Calculated properties

| Crystal | Symmetry | System | Theory | Remark | Result | measured |
|---|---|---|---|---|---|---|
| LiAlC2O6 | R-3 | - | BLYP | - | electron effective mass 1.12 electron masses | - |
| wurtzite Si0.5Ge0.5 | - | - | PBE | - | volume 21.9 Å³ per atom | - |
| cubic BaZrO3 | Pm-3m | - | PBEsol | without LO-TO splitting | highest zone-center phonon 500 cm⁻¹ | highest zone-centre phonon = 520 cm⁻¹ (cubic perovskite, ceramic, IR spectroscopy) |
| Mo3ReS5Se3 | Cm | -1.2% biaxial strain in the (100) plane | PBE+D3(BJ) | - | lattice constant a 25.42 Å; lattice constant b 3.135 Å; lattice constant c 5.447 Å; density 6.822 g/cm³; mean distance to the nearest neighbour 2.419 Å; shortest distance from Mo to its first shell of neighbours 2.391 Å | - |
| C3Si7 | Imm2 | - | PBEsol | - | density of states within about 0.2 eV of the Fermi level 0.164 states/eV per atom | - |
| ordered YTa0.5Nb0.5O4 | C2 | +3% uniaxial strain along [010] | mBJ | - | theoretical smallest direct gap 4.709 eV | - |
| ordered AlP0.25Sb0.75 | Pmm2 | -1% biaxial strain in the (001) plane | PBEsol | - | hole mass (harmonic mean over directions) 0.314 m_e; energy relative to the unstrained cell 1.554 meV/atom; mean in-plane stress, positive in tension -0.917 GPa | - |
| YGe2TaO6 | P4/mmm | - | MACE-MPA-0 (machine-learned potential) | - | volume 14.7 Å³ per atom | - |